crystal & symmetry & system & experimental value & method & remark & ΔE$_f$ [eV/atom] \\
\hline
C1 Ge1 Si2 & R3m & - & - & GGA-PBEsol & - & 0.39 \\
B2 Cr1 Ga2 & Imm2 & - & - & GGA-PBE & - & 0.23 \\
H2 K1 O3 P1 Te1 & Cm & - & - & GGA-PBEsol & - & -1.44 \\
Ge9Si & R3m & - & - & r²SCAN+rVV10 & doubtful: it includes the strain energy of another functional's geometry & 0.01 \\
In2 P1 Sb1 & Cm & - & - & PET-OMat-S (machine-learned potential) & doubtful: it relaxed to a cell whose proportions differ from the given one's by over 8% & 0.05 \\
In3 P2 Sb1 & Imm2 & - & - & optB88-vdW & - & -0.15 \\
Nb3Au & Pm-3n & - & - & GGA-PBE & - & -0.11 \\
Ru2RhNiAl4 & R-3m & - & - & GGA-PBE & - & -0.81 \\
Ba1 O6 Pb1 Sn1 Zr1 & Pmmm & - & - & GGA-PBEsol & - & -2.44 \\
ZrAl3-type Pd$_3$In & - & I4/mmm (form 1) before relaxation & - & GGA-PBEsol & - & -0.47 \\
Gd1 La1 Pt4 & F-43m & - & - & PET-OMat-S (machine-learned potential) & - & -1.09 \\
B32 LiGa & - & - & formation enthalpy -69 kJ/mol, or -0.36 eV per atom (by direct reaction calorimetry) & MACE-MPA-0 (machine-learned potential) & - & -0.33 \\
Ag3 Br2 Cl1 & P-6m2 & - & - & GGA-PBEsol & - & -0.37 \\
Cd1 Pb2 Sn3 Te6 & P4/mmm & - & - & optB86b-vdW & - & -0.33 \\
Cd1 In1 O4 Sc1 & R3m & - & - & AM05 & - & -2.11 \\
C1 Li2 Mg2 O1 & R3m & - & - & MACE-MPA-0 (machine-learned potential) & - & -0.72 \\